First-principles data

orthorhombic SrSn<sub>2</sub>Se<sub>5</sub>(201) (Pbam)
functional: r2SCAN+rVV10
E<sub>vac</sub> − E<sub>VBM</sub>: 5.7 eV

monoclinic Be<sub>2</sub>SnSiAs<sub>4</sub> (Pc)
functional: HSE06 hybrid DFT
calculated direct gap E<sub>g</sub>^dir: 1.45 eV
calculated electronic band gap E<sub>g</sub> with SOC included: 1.34 eV

tetragonal MnFe<sub>5</sub>Ir<sub>2</sub> (P4/mmm)
functional: r2SCAN, by a search for non-collinear orders
net moment μ<sub>net</sub> with unconstrained spin directions: 10.99 μB per formula unit

tetragonal Ca<sub>3</sub>Cu<sub>4</sub>MgN<sub>4</sub> (P-4m2)
functional: r2SCAN meta-GGA
average volume per atom: 14 Å^3/atom

Mg2Cu (Fddd), (012) surface
functional: r2SCAN meta-GGA
surface energy: 1.1 J/m^2

cubic GaAl<sub>3</sub>O<sub>6</sub> (Ia-3)
functional: HSE06 hybrid DFT
calculated band gap: 6.2 eV
lab value: GaAl3O6 (alloy, R-3c): band gap = 7.88 eV (film, XPS energy-loss onset)

rhombohedral LiMgAl<sub>4</sub>V<sub>6</sub>O<sub>16</sub> (R-3m), species: H2 O2
functional: r2SCAN meta-GGA
energy liberated on incorporation of H<sub>2</sub>: 0.00 eV per molecule
relative mass taken up as H<sub>2</sub> in the first step: 0.00 %
energy liberated on incorporation of O<sub>2</sub>: 6.32 eV per molecule
relative mass taken up as O<sub>2</sub> in the first step: 3.2 %

monoclinic Ac<sub>2</sub>GaN<sub>3</sub>(010) (C2/c)
functional: band alignment in G0W0 (on r2SCAN's bands)
remark: about 1.3 eV more on a face of like energy
E<sub>vac</sub> − E<sub>VBM</sub> at the G0W0 level: 3.02 eV
G0W0 electron affinity: 0.33 eV

tetragonal TiV<sub>5</sub>W<sub>3</sub>Ag (P4/nmm)
functional: r2SCAN meta-GGA
net spin moment: 0.0 μ_B/atom

Cd16PdTe16 (R3m)
functional: HSE06 hybrid DFT
calculated band gap: 1.1 eV

monoclinic As<sub>2</sub>P<sub>2</sub>S<sub>7</sub>(111) (P2<sub>1</sub>/c)
functional: r2SCAN+rVV10
surface energy: 0.2 J/m^2

hexagonal MgBeSi<sub>2</sub>C<sub>3</sub> (P6<sub>3</sub>/mmc)
functional: GW (G₀W₀@r2SCAN)
calculated band gap: 2.7 eV